Experimentally, unstrained LaAlGe (body-centred tetragonal, LaPtSi type, I41md) has a resistivity of 68 μΩ cm (single crystal, 300 K). At the PBEsol level, lanthanum aluminum germanide (space group I41md) (+3.6% biaxial strain in the (001) plane) (remark: doubtful) shows a resistivity from phonons at 300 K (in the basal plane) of 43.94 μΩ cm, a resistivity from phonons at 300 K (along c) of 76.65 μΩ cm, an electron-phonon coupling constant λ of 0.154 and an electrons' mean free path at 300 K of 12.49 nm.

Experimentally, unstrained Pd (Fm-3m) has a resistivity of 10.8 μΩ cm (293 K). Experimentally, unstrained Pd (fcc, Fm-3m) has a resistivity of 10.8 μΩ cm (273 K). At the PBEsol level, palladium (space group Fm-3m) (-3% biaxial strain in the (001) plane, other dimensions held) shows a resistivity from phonons at 300 K (in the basal plane) of 6.499 μΩ cm, a resistivity from phonons at 300 K (along c) of 6.300 μΩ cm, an electron-phonon coupling constant λ of 0.317 and an electrons' mean free path at 300 K of 8.795 nm.

At the PBEsol level, Ta2MoN3 (space group P-6m2) (remark: doubtful) shows a resistivity from phonons at 300 K (in the basal plane) of 67.72 μΩ cm, a resistivity from phonons at 300 K (along c) of 89.90 μΩ cm, an electron-phonon coupling constant λ of 1.938 and an electrons' mean free path at 300 K of 3.127 nm.

According to r2SCAN, ordered Ti0.5Zr0.5N (space group P-6m2) has a resistivity from phonons at 300 K (in the basal plane) of 31.02 μΩ cm, a resistivity from phonons at 300 K (along c) of 12.18 μΩ cm, an electron-phonon coupling constant λ of 0.385 and an electrons' mean free path at 300 K of 7.926 nm.